Simulation summary

According to PBE+D3, Nowotny chimney-ladder Mn15Si26 has an a-axis length of 5.433 Å and a lattice constant c of 64.316 Å. In the lab, it shows a = 5.531, c = 65.311 Å (tetragonal).

At the vdW-DF-cx level, sulvanite-type copper niobium sulfide shows an a-axis length of 5.432 Å. As measured, it has a = 5.5 Å (294 K, diffraction).

At the revPBE+D3 level, rhodium (Rh) shows an a-axis length of 3.776 Å. In experiments on Rh (Fm-3m), a = 3.803 Å (296 K, X-ray diffraction).

At the HSE06 hybrid DFT level, cubic Ir1 Sn2 (Fm-3m) shows a formation energy of -0.38 eV/atom.

According to r2SCAN meta-GGA, triclinic silver dimolybdate has a formation energy of -1.60 eV/atom.

According to optB88-vdW, V (Im-3m) has an orientation-averaged shear modulus G of 20.1 GPa, an effective isotropic Young modulus Y of 58.1 GPa, an aggregate Poisson's ratio of 0.448, an elastic modulus C11 of 266 GPa, an elastic modulus C12 of 146 GPa and an elastic modulus C13 of 146 GPa. Measurements on it find a shear modulus of 47 GPa (bcc), a Young's modulus of 131 GPa (bcc, 298 K), a Poisson's ratio of 0.363 (bcc), a C11 of 228 GPa (single crystal) and a C12 of 119 GPa (bcc).

According to B3LYP, cadmium telluride (CdTe) has a computed minimum direct band gap of 1.49 eV. Measurements on it find a band gap of 1.45 eV (bulk).

According to mTASK, orthorhombic Ba1 S5 Sn2 (Pccn) (geometry from r2SCAN plus rVV10 nonlocal correlation) has a computed bandgap energy of 2.79 eV. As measured, Ba1 S5 Sn2 (orthorhombic) has a band gap of 2.35 eV (single crystal, approximate value).